DFT results

r2SCAN predicts that a neutral vacancy on the Ti sublattice in rhombohedral TiZrCN (R3m, no. 160) (28-atom cell) has an electronic DOS in a window of about ±0.4 eV centered on the Fermi energy of 0.195 states/eV per atom.
HSE06 predicts that a neutral N vacancy (site 2 of 5) in ZrTi3NbN5 (R3m) (40-atom cell) has an electronic DOS in a window of about ±0.4 eV centered on the Fermi energy of 0.325 states/eV per atom.
PBEsol gives tetragonal MgCdHg2Se4 (P4mm, no. 99) an electronic DOS in a window of about ±0.4 eV centered on the Fermi energy of 0.351 states/eV per atom.
r2SCAN+SOC predicts that Cl replacing N (site 1 of 2) in tetragonal Nb4N3 (1 in 15) has an electronic DOS in a window of about ±0.4 eV centered on the Fermi energy of 0.386 states/eV per atom.
HISS gives Sb substituting for P (next to 3 Mo and 3 W) in TaW2MoP4 (P3m1) (1 in 16) an electronic DOS in a window of about ±0.4 eV centered on the Fermi energy of 0.313 states/eV per atom.
vdW-DF-cx predicts that monoclinic Ti10B3C3Si4 (P2/m, no. 10) has an electronic DOS in a window of about ±0.4 eV centered on the Fermi energy of 0.341 states/eV per atom.
HISS predicts that Ti replacing Ta in hexagonal Ta2V3Rh (P6_3/mmc, no. 194) (1 in 12) has an electronic DOS in a window of about ±0.4 eV centered on the Fermi energy of 0.600 states/eV per atom.
In experiments on FeB (Pnma), the ordered moment is 1.1 μB (for Fe, 4 K, magnetisation). v2-sregTM gives FeB (Cmcm) an electronic DOS in a window of about ±0.4 eV centered on the Fermi energy of 0.681 states/eV per atom, a spin polarisation of the electronic states near the Fermi level of -44.23 % and a largest single-site spin moment (m_max) of 1.386 μB.
PBEsol predicts that In replacing Co in CsCl-type cobalt monosilicide (6.25% In) has an electronic DOS in a window of about ±0.4 eV centered on the Fermi energy of 0.741 states/eV per atom, a spin polarisation of the electronic states near the Fermi level of -20.93 % and a largest single-site spin moment (m_max) of 0.484 μB.
r2SCAN predicts that neutral F in an interstitial position in trigonal IrCoPbO6 (P312, no. 149) (27-atom cell) (remark: doubtful: the cells may be in different spin or electronic states, so their differences needn't come from the stated change) has an electronic DOS in a window of about ±0.4 eV centered on the Fermi energy of 0.499 states/eV per atom.
N12 gives P replacing Sb in orthorhombic Au3Sb2 (Ibam, no. 72) (12.5% P) an electronic DOS in a window of about ±0.4 eV centered on the Fermi energy of 0.414 states/eV per atom.
HSE06 gives Zn replacing Co in monoclinic Co2NiAgAl4 (C2/m, no. 12) (1 in 8) an electronic DOS in a window of about ±0.4 eV centered on the Fermi energy of 0.201 states/eV per atom, a spin polarisation of the electronic states near the Fermi level of -10.59 %, a net magnetic moment of the simulation cell (spin only) of 9.064 μB and a largest single-site spin moment (m_max) of 1.495 μB.
HSE12 gives hexagonal IrB3 (P6_3/mmc, no. 194) an electronic DOS in a window of about ±0.4 eV centered on the Fermi energy of 0.286 states/eV per atom.
LAK predicts that a neutral vacancy on the Hf sublattice in tetragonal HfTiSb (P4/nmm, no. 129) (24-atom cell) has an electronic DOS in a window of about ±0.4 eV centered on the Fermi energy of 0.662 states/eV per atom.
r2SCAN+SOC predicts that a neutral vacancy on the Pt sublattice (next to 4 Ge) in monoclinic NbPtGe (P2_1/m, no. 11) (36-atom cell) has an electronic DOS in a window of about ±0.4 eV centered on the Fermi energy of 0.541 states/eV per atom.
HSE12s gives trigonal Sc3Au2Cu (P-3m1, no. 164) an electronic DOS in a window of about ±0.4 eV centered on the Fermi energy of 0.511 states/eV per atom.
HSE06 predicts that Ni replacing Co in cubic V6RuCo (Pm-3, no. 200) (1 in 4) has an electronic DOS in a window of about ±0.4 eV centered on the Fermi energy of 0.523 states/eV per atom.
PBEsol gives Cd replacing Zr in β-zirconium monosilicide (Cmcm, no. 63) (25% Cd) an electronic DOS in a window of about ±0.4 eV centered on the Fermi energy of 0.449 states/eV per atom.
r2SCAN+D3(BJ) predicts that Cl replacing Br in tetragonal Ca3Cu2O4Br2 (I4/mmm, no. 139) (10% Cl) has an electronic DOS in a window of about ±0.4 eV centered on the Fermi energy of 0.139 states/eV per atom.
PBEsol+SOC gives cubic ruthenium(IV) oxide (Pa-3, no. 205) an electronic DOS in a window of about ±0.4 eV centered on the Fermi energy of 0.534 states/eV per atom.
HISS gives tetragonal Zr3Te (P4/mmm, no. 123) an electronic DOS in a window of about ±0.4 eV centered on the Fermi energy of 0.603 states/eV per atom.
PBEsol gives Sn replacing Pt in L12-ordered CoPt3 (1 in 24) an electronic DOS in a window of about ±0.4 eV centered on the Fermi energy of 1.280 states/eV per atom, a spin polarisation of the electronic states near the Fermi level of -46.67 % and a largest single-site spin moment (m_max) of 1.926 μB.
HSE06 predicts that a neutral Pd-on-Cu antisite (site 3 of 7) in Pd3Cu13 (Amm2) (32-atom cell) has an electronic DOS in a window of about ±0.4 eV centered on the Fermi energy of 0.228 states/eV per atom.
HSE06 gives a neutral Mo-on-vanadium antisite in cubic Nb2VMo (Fm-3m, no. 225) (32-atom cell) an electronic DOS in a window of about ±0.4 eV centered on the Fermi energy of 0.960 states/eV per atom.
PBEsol predicts that orthorhombic Sr2PtZn3Ga4 (C222, no. 21) has an electronic DOS in a window of about ±0.4 eV centered on the Fermi energy of 0.427 states/eV per atom.
r2SCAN+SOC predicts that Bi replacing Sn in orthorhombic Si2GeSn (Imm2, no. 44) (1 in 8) has an electronic DOS in a window of about ±0.4 eV centered on the Fermi energy of 0.169 states/eV per atom.
r2SCAN+SOC gives Sc3Au2AlZn3 (Cm) an electronic DOS in a window of about ±0.4 eV centered on the Fermi energy of 0.511 states/eV per atom.
PBEsol predicts that As replacing O (3-fold site) in orthorhombic SrCuO2 (Cmcm, no. 63) (1 in 16) has an electronic DOS in a window of about ±0.4 eV centered on the Fermi energy of 0.241 states/eV per atom.
vdW-DF3-opt2 gives SbAs2Se6 (C2/c) an electronic DOS in a window of about ±0.4 eV centered on the Fermi energy of 0.312 states/eV per atom.
rev-vdW-DF2 gives a neutral vacancy on the Sc sublattice in L12 scandium trialuminide (32-atom cell) an electronic DOS in a window of about ±0.4 eV centered on the Fermi energy of 0.350 states/eV per atom.
WC gives Hf replacing La (12-fold site) in monoclinic La2Sn5 (P2/m, no. 10) (1 in 8) an electronic DOS in a window of about ±0.4 eV centered on the Fermi energy of 0.449 states/eV per atom.
r2SCAN gives tetragonal nickel disilicide (I4/mmm, no. 139) (under -0.75% of biaxial strain in the (001) plane) an electronic DOS in a window of about ±0.4 eV centered on the Fermi energy of 0.269 states/eV per atom.